## NiPdGeSi (Pm)
rev-vdW-DF2 results
density of states within about 0.2 eV of the Fermi level: 0.255 states/eV per atom

## LaNdH6 (R-3m)
DFT (LDA) results
lattice constant a: 3.789 Å
lattice constant c: 18.57 Å
density: 6.238 g/cm³
mean distance to the nearest neighbour: 2.275 Å
shortest distance from La to its first shell of neighbours: 2.337 Å
longest distance from La to its first shell of neighbours: 2.364 Å

## Na2Ni2CS (P4mm), under biaxial strain of -2% in the (001) plane
PET-MAD-S 1.6 (machine-learned potential) results
remark: doubtful: it relaxed to a cell whose proportions differ from the given one's by over 8%
energy relative to the unstrained cell: 4.721 meV/atom
mean in-plane stress, positive in tension: -2.358 GPa

## Ba2HfPbO6 (P4/mmm), uniaxial strain ε = +2.4% along [001]
r2SCAN+SOC results
mean electron effective mass: 0.20 electron masses

## Cd2Mg3S4Te (R3m)
PW91 results
calculated band gap: 0.42 eV

## alpha-Zr (P63/mmc), +1% uniaxial strain along [0001]
PET-OMAD-S (machine-learned potential) results
lowest optical phonon at the zone centre (negative if imaginary): 65.80 cm⁻¹

## norsethite BaMgC2O6 (R-3m), initially R-3m
GW (G0W0 from PBE) results
calculated smallest direct gap: 7.093 eV

## β-Zn2V2O7 (C2/m)
DFT-PBEsol results
volume: 12.0 Å³ per atom
expt.: volume 12.71 Å³/atom (diffraction)

## FeCo2Pd (P-6m2)
DFT-PBEsol results
formation energy: 0.12 eV per atom

## SnS (Pnma), +3% biaxial strain in the (100) plane
GLLB-SC results
calculated band gap: 1.60 eV
expt.: unstrained SnS (alpha-SnS, orthorhombic Pnma): band gap 1.05 eV

## Ge3Si3N8 (P-6), under biaxial strain of +0.75% in the (0001) plane
DFT-PBE results
mean electron effective mass: 0.35 electron masses

## MoS2, sheet
BLYP results
calculated smallest direct gap: 1.799 eV